Computed values

Calculations on BaAl4 [I4/mmm] (-1.5% biaxial strain in the (001) plane) with SCAN yield a volume of 23 Å³ per atom.
With PBEsol, we obtain for In2SnTe [I-42d] a volume of 36 Å³ per atom.
Calculations on C12H8N2Te4 [P-1] (+1% biaxial strain in the (001) plane) with MS0 yield a density of states within about 0.4 eV of the Fermi level of 0.080 states/eV per atom.
With PBEsol, we obtain for Ba2ScBiO6 [Fm-3m] a volume of 15 Å³ per atom.
Calculations on a two-dimensional crystal of ZnCl2 (+0.75% biaxial strain in its plane) with PBEsol+U yield a calculated smallest direct gap of 5.044 eV.
Calculations on Pd5TlSb [P4/mmm] with PET-OMAD-S (machine-learned potential) yield a formation energy of -0.3 eV per atom.
Calculations on BaCaCdSb2 [Cmc21] (+2% uniaxial strain along [100]) with HSE06 yield a longest distance from Ca to its first shell of neighbours of 3.458 Å and a mean transverse strain of -0.612 %.
With r²SCAN, we obtain for SrPdAgAsSb [P4/nmm] a density of 7.165 g/cm³, a mean distance to the nearest neighbour of 2.821 Å, a lattice constant a of 4.710 Å, a lattice constant c of 10.42 Å and a mean distance from the Ag site to its 5 nearest neighbours of 2.662 Å.
Calculations on C5H12N2S [P21/c] (at 2 GPa) with HSE06+D3(BJ) yield a calculated band gap of 5.1 eV.
Calculations on MgSe [R3m] with HSE06 yield a calculated smallest direct gap of 3.652 eV. In experiments on MgSe (zinc blende, F-43m), the band gap is 4.05 eV (300 K).
With PBEsol, we obtain for Mg4NiRhPt2Sb4 [I222] a formation energy of -0.5 eV per atom.
With r²SCAN, we obtain for MgZr3Ir2NiIn2 [Amm2] a volume of 18 Å³ per atom.
With LDA, we obtain for VMo2S4Te2 [P3m1] (remark: doubtful: it includes the strain energy of another functional's geometry) a formation energy of -0.7 eV per atom.
With MACE-MPA-0 (machine-learned potential), we obtain for Mn2Ir [Fd-3m] a volume of 12 Å³ per atom.
With MACE-MPA-0 (machine-learned potential), we obtain for Ru4NiAl3 [P4/mmm] a formation energy of -0.4 eV per atom.
Calculations on AgGaSe2 [Aem2] with r²SCAN yield a volume of 25 Å³ per atom. Measurements on AgGaSe2 (I-42d) find a volume of 24.42 Å³/atom (diffraction).
Calculations on CaV2O6 [P4/mmm] (on the lattice of CaTa2O6) with LDA yield a density of states within about 0.2 eV of the Fermi level of 0.234 states/eV per atom.
With HSE06, we obtain for LaMnO3 [P4/mbm] a calculated band gap of 0.0 eV. In the lab, LaMnO3 (orthorhombic perovskite, Pnma) shows an optical gap of 1.1 eV (approximate).
Calculations on delafossite YCuO2 [R-3m] (-2.4% biaxial strain in the (10-10) plane) with HSE06 yield a calculated band gap of 3.8 eV. In the lab, unstrained YCuO2 (phase not stated) shows an optical gap of 3.5 eV.
With r²SCAN, we obtain for BaSrNb4O12 [P2/m] (-2.4% biaxial strain in the (100) plane) a lattice constant a of 6.207 Å, a lattice constant b of 3.781 Å, a lattice constant c of 10.25 Å, a density of 5.446 g/cm³, a mean distance to the nearest neighbour of 1.976 Å and a shortest distance from Nb to its first shell of neighbours of 1.859 Å.
Calculations on C6H8N8O8 [C2/m] (at 6 GPa) with rVV10 (remark: doubtful: the cell isn't fully relaxed) yield a hole mass (harmonic mean over directions) of 0.967 m_e.
With rMS-RPBEl, we obtain for CaNiSb2 [P4/nmm] a calculated band gap of 0.0 eV.
With SevenNet-l3i5 (machine-learned potential), we obtain for PbHgSTe [I-4m2] a formation energy of -0.2 eV per atom.
Calculations on BaSr2Mg3O6 [C2] (+1.5% shear strain between [100] and [010]) with HSE12s yield a calculated band gap of 4.9 eV.